Calculated properties

Task: estimate the DFT (PBEsol) result for MgPbPAs [R3m].
Answer: density of states within about 0.2 eV of the Fermi energy 0.216 states/eV per atom and mean Fermi speed 3.159 10⁵ m/s

Q: What does DFT (r2SCAN) give for TaNbW2C2N2 [Pmm2] (+1.5% biaxial strain in the (001) plane)?
A: The maximum first-shell Ta–neighbour separation r_max is 2.243 Å and the perpendicular strain ε⊥ along the (001) normal is -0.771 %.

Task: estimate the SCAN result for CsF6KNi [F-43m].
Answer: heat of formation -2.49 eV atom⁻¹

Q: What does DFT (PBEsol) give for MoNaO3 [R-3c] (starting from the R-3c structure)?
A: The a-axis lattice constant is 5.445 Å, the unit-cell edge length c is 13.36 Å, the D_calc is 4.849 g/cm^3, the mean distance to the closest neighbouring atom is 2.059 Å and the shortest interatomic distance involving Mo is 1.932 Å.

Task: estimate the DFT (PBE) result for cubic perovskite BaNbO3 [Pm-3m] (+0.75% uniaxial strain along [110]).
Answer: density of states within about 0.2 eV of the Fermi energy 0.259 states/eV per atom, elastic strain energy 0.543 meV/atom and uniaxial stress (+ tensile, − compressive) 1.595 GPa

Task: estimate the DFT (PBEsol) result for Hf4TiO10 [C2/m].
Answer: avg. NN distance at the Ti site (8 neighbors) 2.111 Å

When NTi (Fm-3m) is measured, the volume is 9.51 Å³/atom (diffraction).
Task: estimate the DFT (PBEsol) result for NTi.
Answer: volume 9.3 Å^3/atom

Q: What does PET-OMat-S+D3(BJ) (machine-learned potential) give for CdPbSeTe [Pmm2] (remark: without LO-TO splitting)?
A: The highest phonon wavenumber at q = 0 (without LO–TO splitting) is 157 1/cm.

Q: What does hybrid DFT (HSE06) give for an ultrathin sheet of Sb2SnTe4 (ε_biax = -1.2% in plane)?
A: The calculated min. direct gap is 1.018 eV.

Task: estimate the DFT (r2SCAN) result for Sn3SiGe4 [Cm] (-1% biaxial strain in the (001) plane).
Answer: volume 26.5 Å^3/atom

Experimentally, BN (F-43m) has a volume of 5.91 Å³/atom (diffraction).
Task: estimate the PET-OMat-S+D3(BJ) (machine-learned potential) result for w-BN [P63mc].
Answer: volume 5.9 Å^3/atom

Q: What does DFT (PBEsol) give for Pb3SnNb2O9 [P-3m1]?
A: The directionally averaged hole effective mass (harmonic mean) is 1.454 m₀.